First-principles data

Q: What does r²SCAN give for NaHgSb (P6₃/mmc, #194)?
A: The volume is 29.3 Å³ per atom.

Task: estimate the r2SCAN+U result for K₂CrF₄ (I4/mmm, #139).
Answer: volume 15.9 Å³ per atom

Q: What does GGA-PBE give for SmNi₃Sn₂ (P-62m, #189)?
A: The volume is 18.1 Å³ per atom.

Q: What does HSE06 give for CaC₂ (Pa-3, #205)?
A: The computed least direct gap is 4.86 eV.

Task: estimate the r²SCAN result for Y₃PdAl₃Si₂ (P-62m, #189).
Answer: magnetic moment 0.00 μB per atom

Q: What does HSE06 give for Th₃PaO₈ (R-3m, #166)?
A: The magnetic moment is 0.00 μB per atom.

Q: What does r²SCAN give for Na₂Mn(SO₄)F₂ (P-1, #2) (element: Na)?
A: The mean binding energy of the Na is 4.03 eV per atom, the mean voltage for removing all the Na is 4.03 V, the swelling with the Na, against the emptied crystal is 22.8 %, the energy above rivals with all the Na removed is 35 meV per atom and the specific energy as a cathode for Na is 918 Wh/kg.

Task: estimate the HSE06 result for LiCaBi (F-43m, #216).
Answer: computed least direct gap 1.95 eV

Task: estimate the GGA-PBE result for RbGd₂F₇ (C2/m, #12).
Answer: density 5.66 g/cm³, energy above competing phases 47 meV/atom and cohesive energy 5.40 eV/atom

Q: What does r2SCAN+U give for K₂Ag₄Cr₃O₁₂ (C2/m, #12)?
A: The volume is 14.8 Å³ per atom.

Task: estimate the r2SCAN+D4 result for Pt2SeBr2 (I-4m2).
Answer: density 8.49 g/cm³ and energy above competing phases -4 meV/atom

Task: estimate the HSE06 result for FrCuF₃ (C2/c, #15).
Answer: volume 20.2 Å³ per atom

Task: estimate the HSE06 result for Na₂ZnSiO₄ (I-4, #82).
Answer: computed band gap 5.05 eV

Q: What does r²SCAN give for K₂NiP₂ (Cmcm, #63)?
A: The volume is 24.4 Å³ per atom.
Measurements on it find a volume of 24.76 Å³/atom (diffraction).

Q: What does GGA-PBE give for ScCo₂Al (Fm-3m, #225)?
A: The density is 5.93 g/cm³, the cohesive energy is 4.90 eV/atom and the states at Fermi level is 0.13 per eV per atom.

Task: estimate the r²SCAN result for Lu₂YBi₃ (P6₃/mcm, #193).
Answer: formation energy -0.95 eV per atom